Computed values

Within r2SCAN+rVV10, Cs2GeO2Se in Pbcm is found to have a volume of 27 Å3/atom.

SrWN3 in P1 was studied in DFT (r2SCAN), where its volume equals 14 Å3/atom.

Within DFT (r2SCAN), Ba3Ta2O8 in R-3m is found to have a volume of 17 Å3/atom.

CdGa2SnAs4 in I-42m was studied in DFT (r2SCAN), where its volume equals 25 Å3/atom.

Within r2SCAN+rVV10, VB in Pnma is found to have a volume of 9 Å3/atom. In the lab, VB (Cmcm) shows a volume of 9.16 Å³/atom (295 K, diffraction).

Within DFT (r2SCAN), Ni2N in P4/mmm is found to have a volume of 9 Å3/atom.

Within DFT (r2SCAN), Hf4N3 in R-3m is found to have a volume of 13 Å3/atom.

Within DFT (r2SCAN), Hf5ZnSn3 in P63/mcm is found to have a volume of 21 Å3/atom.